Computed values

Pb3CdS4 [I4/mmm, #139]
functional: MACE-MPA-0 (machine-learned potential)
volume: 26 Å³ per atom

Cu2SnTe3 [Imm2, #44], at p = 2 GPa
functional: r²SCAN+D3(BJ)
volume: 27 Å³ per atom

VNi2Si2 [I4/mmm, #139]
functional: TM
volume: 12 Å³ per atom

ScTiNi [P-62m, #189]
functional: PET-OMat-S (machine-learned potential)
volume: 17 Å³ per atom

Ni2CuSn [P4/mmm, #123]
functional: DFT-PBEsol
volume: 13 Å³ per atom
measured: Ni2CuSn (Fm-3m): volume 13.05 Å³/atom (diffraction)

CoIr3 [Pm-3m]
functional: SevenNet-0 (machine-learned potential)
volume: 14 Å³ per atom

MnRu2Sb [Fm-3m, #225]
functional: DFT-PBEsol
volume: 15 Å³ per atom

MgCd2Te3 [P3m1, #156]
functional: WC
volume: 34 Å³ per atom

MnRe2O8 (manganese(II) perrhenate) [P-3m1, #164]
functional: rVV10
remark: not the ground state
volume: 16 Å³ per atom

ScLiO2 [P63/mmc, #194]
functional: SCAN
volume: 13 Å³ per atom

PtPd2Au [P4/mmm], +1% biaxial strain in the (001) plane
functional: hybrid DFT (HSE06)
volume: 16 Å³ per atom

Ra2SH2 [I4/mmm, #139]
functional: DFT (r2SCAN)
volume: 25 Å³ per atom

Mo2P (dimolybdenum phosphide) [I4/mcm, #140]
functional: hybrid DFT (HSE06)
volume: 14 Å³ per atom

KNaMnCl6 [P312]
functional: HISS
volume: 29 Å³ per atom

MoNiAg2Al6 [Amm2, #38], at p = 9 GPa
functional: DFT (r2SCAN)
volume: 14 Å³ per atom

PbMn2Cl6 [P-31m, #162], uniaxial strain ∥ [0001]: -1%
functional: PET-OMat-S (machine-learned potential)
volume: 26 Å³ per atom

PbSi4O9 [C2, #5]
functional: SG4
volume: 11 Å³ per atom

HgS (mercury sulfide) [Pm-3m, #221]
functional: DFT (r2SCAN)
volume: 20 Å³ per atom
measured: HgS (F-43m): volume 25.05 Å³/atom (diffraction)

Zr2S [P63/mmc, #194], at p = 5 GPa
functional: HSE12s
volume: 19 Å³ per atom

Sn3Si [Imm2]
functional: OFR2
volume: 30 Å³ per atom

V6TeSe [P3, #143]
functional: MACE-MPA-0 (machine-learned potential)
volume: 14 Å³ per atom

BiO2 (bismuth dioxide) [I41/amd, #141]
functional: BEEF-vdW
volume: 18 Å³ per atom
measured: BiO2 (P21/m): volume 23.80 Å³/atom (298 K, diffraction)

Zr4Pt7Ge6 [Im-3m], at 2.5 GPa
functional: DFT (r2SCAN)
volume: 17 Å³ per atom

WNi2 [I4/mmm, #139]
functional: DFT (LDA)
volume: 12 Å³ per atom